PBE0@PBE gives a sheet of Cd2SSe a calculated bandgap energy of 1.64 eV.
PBE+D3 predicts that InGa4As2Sb3 (R3m) (+2% biaxial strain in the (0001) plane) has a calculated bandgap energy of 0.00 eV.
GGA-PBE gives ordered NiGe0.5Si0.5 (#4) ((001) in-plane biaxial strain of -0.8%) a calculated bandgap energy of 0.00 eV.
revPBE gives orthorhombic tridymite (SiO2) (#20) (+1.5% axial strain in the [010] direction) a calculated bandgap energy of 5.62 eV. Experimentally, unstrained SiO2 (amorphous, fused silica) has a band gap of 9.0 eV (298 K).
r²SCAN predicts that HfPdSi2 (#51) has a calculated bandgap energy of 0.00 eV.
GW (G0W0@PBE) gives 3R-WS2 a calculated bandgap energy of 1.43 eV. Experimentally, WS2 (R3m) has an optical gap of 2.07 eV (3R).
HSE06@PBE predicts that Zr2N2S (P63/mmc) has a calculated bandgap energy of 1.64 eV. When Zr2N2S (P63/mmc) is measured, the optical gap is 2.9 eV (film, nanostructure, 99 nm, ellipsometry).
GGA-PBE predicts that ZrNbMo2N4 (#10) has a calculated bandgap energy of 0.00 eV.
GFN1-xTB (tight binding) predicts that PbSi3CGe3 (Pmm2) (remark: doubtful: so small a gap may close between the k-points) has a calculated bandgap energy of 0.09 eV.
GGA-PBE gives Ga3Ge2 (#127) a calculated bandgap energy of 0.00 eV.
PBE+D3(BJ) gives ordered MoS0.5Se1.5 (#156) a calculated bandgap energy of 0.67 eV.
HSEsol gives cotunnite-type ZrO2 (#62) a calculated bandgap energy of 4.37 eV. Experiment gives ZrO2 (phase not stated) a band gap of 5.7 eV (approximate).
GW (G0W0@PBE) gives 1T-HfSe2 ((0001) in-plane biaxial strain of +1%) a calculated bandgap energy of 0.92 eV. As measured, unstrained HfSe2 (P-3m1) has a band gap of 1.13 eV.
rev-vdW-DF2 predicts that W2Sn2S5Se3 (#8) has a calculated bandgap energy of 0.00 eV.
r²SCAN predicts that BaSrHfSnO6 (#47) (+0.8% axial strain in the [010] direction) has a calculated bandgap energy of 4.20 eV.
HSE06@PBE gives In5GaSe5S (#156) (+1.5% axial strain in the [1-100] direction) a calculated bandgap energy of 0.70 eV.
HSE06@PBE gives BaSrHf2O6 (I-42m) a calculated bandgap energy of 5.74 eV.
HSE06@PBE predicts that CdSnO2 (#99) (P = 4.5 GPa) has a calculated bandgap energy of 0.72 eV.
HSE06@PBE predicts that ZnIn2Se4 (#121) (lattice fixed to that of CdIn2Se4) has a calculated bandgap energy of 1.52 eV. When ZnIn2Se4 (I-42m) is measured, the band gap is 1.82 eV (film, 293 K, optical absorption).
GGA-PBEsol gives HfZrO4 (I-4m2) a calculated bandgap energy of 4.08 eV.
LDA predicts that SnGeSi2O8 (C2) (-1.2% biaxial strain in the (100) plane) has a calculated bandgap energy of 3.00 eV.
PBE+SOC gives hexagonal VB2 a calculated bandgap energy of 0.00 eV. In the lab, it shows a band gap of 0 eV (a metal, no gap).
GGA-PBEsol predicts that Zr2SiN4 (Imma) (on the lattice of Ge2SiN4) has a calculated bandgap energy of 0.00 eV.
HSE06@PBE gives InGaAlN3 (#156) a calculated bandgap energy of 1.86 eV.
HSE predicts that MnSe (I-4m2) (-1% biaxial strain in the (110) plane) has a calculated bandgap energy of 2.68 eV. As measured, unstrained MnSe (NaCl type, Fm-3m) has a band gap of 2.5 eV.
B3LYP gives zinc-blende CdTe (F-43m) a calculated bandgap energy of 1.66 eV. Measurements on it find a band gap of 1.5 eV (bulk).
r²SCAN gives ScIn2GaO6 (R3) (-1% uniaxial strain along [1-100]) a calculated bandgap energy of 3.12 eV.
GGA-PBE predicts that NaLi2F3 (I4/mmm) (-2% uniaxial strain along [001]) has a calculated bandgap energy of 7.38 eV.
GGA-PBEsol gives Nb2Mo2S5Se3 (#156) a calculated bandgap energy of 0.00 eV.
WC gives SrHfPt2Ga2 (#44) (P = 0.5 GPa) a calculated bandgap energy of 0.00 eV.
GW (G0W0@PBE) predicts that tetragonal BiOI (#129) has a calculated bandgap energy of 2.52 eV. Measurements on BiOI (P4/nmm) find a band gap of 1.7 eV (matlockite, indirect, approximate value).
HSE predicts that CuBr-V (P = 2 GPa) has a calculated bandgap energy of 1.82 eV. Experiment gives CuBr (F-43m) at ambient pressure a band gap of 2.94 eV (298 K).